Ag$_2$NiSn (P4/nmm), (001) in-plane biaxial strain of -4.5% / DFT-LDA / electronic density of states near the Fermi level (within about 0.2 eV): 0.521 states/eV per atom
MoGeSi (I4mm), -2% biaxial strain in the (001) plane / GGA-PBEsol / electronic density of states near the Fermi level (within about 0.2 eV): 0.154 states/eV per atom / ⟨v$_F$⟩: 4.616 10⁵ m/s / total energy per atom referenced to zero strain: 16.75 meV per atom / ⟨σ$_∥$⟩ (tension positive): -9.717 GPa
HfWC$_2$ (R$\bar{3}$m) / WC / electronic density of states near the Fermi level (within about 0.2 eV): 0.279 states/eV per atom / ⟨v$_F$⟩: 6.149 10⁵ m/s
WC-type NbN (P$\bar{6}$m2), at 6 GPa / GGA-PBEsol / electronic density of states near the Fermi level (within about 0.2 eV): 0.119 states/eV per atom / free-carrier plasma energy averaged over all directions: 1.747 eV / product of resistivity and electron mean free path, averaged over directions: 53.31 10⁻¹⁶ Ω m² / basal-plane resistivity scaling figure of merit (ρ$_{0λ}$): 47.87 10⁻¹⁶ Ω m² / product of resistivity and electron mean free path along the c direction: 68.99 10⁻¹⁶ Ω m²; vs measured: NbN (Fm-3m): plasma energy 8.89 eV (film, Drude-Lorentz fit to a published dielectric function)
Mg$_2$PbSi (P6$_3$/mmc) / revPBE / electronic density of states near the Fermi level (within about 0.2 eV): 0.546 states/eV per atom
Ge$_2$Ti$_2$Te$_5$ (P$\bar{3}$m1) / DFT-LDA / electronic density of states near the Fermi level (within about 0.2 eV): 0.756 states/eV per atom
TiNbCo$_4$Al$_2$ (Pmm2) / DFT-LDA / electronic density of states near the Fermi level (within about 0.2 eV): 0.930 states/eV per atom
TiTaC$_2$ (C2/m), +2.25% strain along [001], no Poisson relaxation / r2SCAN meta-GGA / electronic density of states near the Fermi level (within about 0.2 eV): 0.278 states/eV per atom / total energy per atom referenced to zero strain: 9.408 meV per atom / uniaxial tensile stress (negative in compression): 12.48 GPa